First-principles data

1. LuNi₂B₂C (I4/mmm): revPBE effective isotropic shear modulus μ 73.0 GPa, isotropic modulus of elasticity E 193 GPa, Poisson's ratio of a randomly oriented polycrystal 0.323, elastic modulus C11 267 GPa, elastic modulus C12 149 GPa, elastic modulus C13 125 GPa [measured: C11 293.9 GPa (77 K, ultrasonic phase method), C12 163.4 GPa (77 K, ultrasonic phase method)]
2. In₂BP₃O₁₂ (P6₃/m): HSE06+D3 lattice parameter a 8.162 Å, cell length c 7.756 Å [measured: a = 8.17, c = 7.737 Å (293 K, diffraction)]